orthorhombic AgY (Cmcm, orthorhombic); r2SCAN+rVV10; net magnetic moment μ: 0.00 μB per atom
hexagonal Mo$_2$BaN$_4$ (P6$_3$22, hexagonal); r2SCAN meta-GGA; average volume per atom: 17.9 Å³ per atom
Si12O23 (P1); r2SCAN meta-GGA; electron density-of-states effective mass: 1.00 m₀; minimum directional electron effective mass: 0.36 m₀; interband spacing to the next-higher band at the electron band edge: 0.77 eV; DOS effective mass m$_d$* for holes: 1.14 m₀; lowest hole effective mass in any crystal direction: 0.37 m₀; splitting between the top two valence bands at the VBM: 1.38 eV
rhombohedral TaLaRa$_2$O$_6$ (R$\bar{3}$, rhombohedral); HSE06 hybrid DFT; formation enthalpy: -3.12 eV per atom
cubic Rh$_3$Sc (Pm$\bar{3}$m, cubic); r2SCAN meta-GGA; 300 K resistivity of 8-nm-wide square nanowires calculated with the r²SCAN functional: 24.8 micro-ohm cm
rhombohedral AgLiGe$_2$Te$_3$ (R3m, rhombohedral), gap: HSE06, wavelength: 589, thickness: 500; r2SCAN+rVV10 with independent particles and HSE06's gap, where absorption reaches 1 per μm (remark: by direct transitions alone, 0.17 eV above the indirect gap); absorption onset (α = 1 μm⁻¹): 1.37 eV
MoP (P-6m2); PBEsol, quasi-harmonic to first order; mean linear CTE (300–1000 K, PBEsol): 6.2 ppm/°C; PBEsol coefficient of linear thermal expansion (CLTE) at 300 K, averaged over the three axes: 5.4 ppm/°C; GGA-PBEsol mean Grüneisen coefficient at 300 K: 1.48
triclinic NbSeS$_2$ (P$\bar{1}$, triclinic); r2SCAN+rVV10; formation enthalpy: -0.88 eV per atom
hexagonal BeTiP (P$\bar{6}$2m, hexagonal); r2SCAN meta-GGA (remark: the magnetic order is undecided); largest atom-resolved magnetic moment: 0.15 μ_B; saturation magnetization: 0.08 T; absolute DOS spin polarization at E$_F$: 40 %; min(E$_{non}$-FM) − E$_{FM}$: 1 meV per magnetic atom
rhombohedral scandium oxyiodide (R$\bar{3}$m, rhombohedral); r2SCAN meta-GGA; highest hole effective mass in any crystal direction: 4.05 m₀; splitting between the top two valence bands at the VBM: 0.00 eV; smallest splitting between the lowest and next conduction bands near the conduction band minimum: 0.92 eV; minimum splitting between the top two valence bands near the VBM: 0.00 eV; ⟨m$_h$*⟩ parallel to the layers (r²SCAN): 0.47 m₀
tetragonal ordered Cs$_{0.5}$Li$_{0.5}$Br (P4/nmm, tetragonal); r2SCAN+rVV10; pressure coefficient of the mean refractive index: 27.69 10⁻³ per GPa; largest stress-optical coefficient: 29.3 per TPa; maximum M$_2$ (longitudinal acoustic mode): 24.14 10⁻¹⁵ s³/kg; maximum Brillouin figure of merit n⁷p²/(ρv): 252.3 10⁻⁹ m² s/kg
orthorhombic In$_4$PdLi (Pmma, orthorhombic); r2SCAN meta-GGA; calculated E$_{gap}$: 0.00 eV
trigonal AsTeI (P3m1, trigonal); r2SCAN+rVV10; formation enthalpy: -0.12 eV per atom
trigonal OsVTa (P3m1, trigonal); isotropic Eliashberg theory in PBEsol; superconducting T$_c$ within the isotropic approximation to Eliashberg theory: 0.0 K
RaTe3 (P-421m); r2SCAN+rVV10; formation enthalpy: -1.05 eV per atom
Pb2BiO2 (C2/m); HSE06 hybrid DFT; calculated E$_{gap}$: 0.95 eV
triclinic Na$_3$Ge$_2$Cl$_7$ (P1, triclinic); r2SCAN+rVV10; lowest zone-centre optical mode frequency: 50 cm⁻¹; highest Γ-point phonon frequency including LO–TO splitting: 297 cm⁻¹; average polar-mode frequency ⟨ω⟩: 96 cm⁻¹
ZrCl2 (P-6m2); HSE06+D3; average volume per atom: 21.8 Å³ per atom; vs expt.: ZrCl2 (R3m): volume = 21.33 Å³/atom (diffraction)
CaPb2TeO6 (R-3); r2SCAN meta-GGA; optical dielectric constant: 4.83; lowest zone-centre optical mode frequency: 66 cm⁻¹; highest Γ-point phonon frequency including LO–TO splitting: 722 cm⁻¹
(213)-oriented tetragonal OsK$_2$O$_2$Cl$_4$ surface (I4/mmm, tetragonal); r2SCAN+rVV10; specific surface energy: 0.20 J/m2
tetragonal TaHfSe (P4/nmm, tetragonal); GGA-PBEsol; ξ$_{clean}$: 489 nm; λ$_{ep}$⟨(ħω)²⟩: 115 meV²; defect-free London length λ$_L$: 63 nm; logarithmic average phonon frequency ω$_{log}$: 13.6 meV
tetragonal Au$_3$SrGe (P4mm, tetragonal); r2SCAN meta-GGA; density: 11.26 g/cm³; energy relative to competing phases: 23 meV per atom; cohesion energy: 3.72 eV per atom; D(E$_F$): 0.39 per eV per atom
monoclinic ZnNa$_2$GeS$_4$ (C2/c, monoclinic); r2SCAN meta-GGA (remark: without LO-TO splitting); highest Γ-point phonon frequency: 433 cm⁻¹
NbI2Cl3 (C2221); r2SCAN+rVV10; calculated E$_{gap}$: 1.25 eV
hexagonal RhYP (P6$_3$/mmc, hexagonal); r2SCAN meta-GGA; average volume per atom: 18.6 Å³ per atom
trigonal In$_2$Hg$_3$Se$_6$ (P31m, trigonal); r2SCAN with spin-orbit coupling; proportion of conduction band edge spin polarization along one axis, r2SCAN meta-GGA: 50 %; CB-edge spin splitting Δ$_c$ from r2SCAN: 2 meV; VBM spin splitting (r2SCAN): 2 meV; r2SCAN Rashba coefficient α$_R$ at the CBM: 0.35 eV Å; r2SCAN-calculated Rashba SOC parameter α of the VB edge: 0.07 eV Å
ThRh2Si2 (I4/mmm); r2SCAN, from the optical spectrum; Drude plasma frequency: 4.16 eV
ZnMoO4 (P2/c); r2SCAN meta-GGA; optical dielectric constant: 5.52
tetragonal BeNaAs$_2$ (P4/nmm, tetragonal); r2SCAN+rVV10; net magnetic moment μ: 0.00 μB per atom
B2 RhGa (Pm-3m); r2SCAN meta-GGA; formation enthalpy: -0.73 eV per atom; vs expt.: formation enthalpy = -146 kJ/mol (give or take 0.024, by direct synthesis calorimetry)
orthorhombic CdRbSbTe$_3$ (Cmc2$_1$, orthorhombic); r2SCAN+rVV10; formation enthalpy: -0.59 eV per atom
rhombohedral Ru$_3$NiLi$_2$Si$_2$ (R3m, rhombohedral); r2SCAN meta-GGA; formation enthalpy: -0.41 eV per atom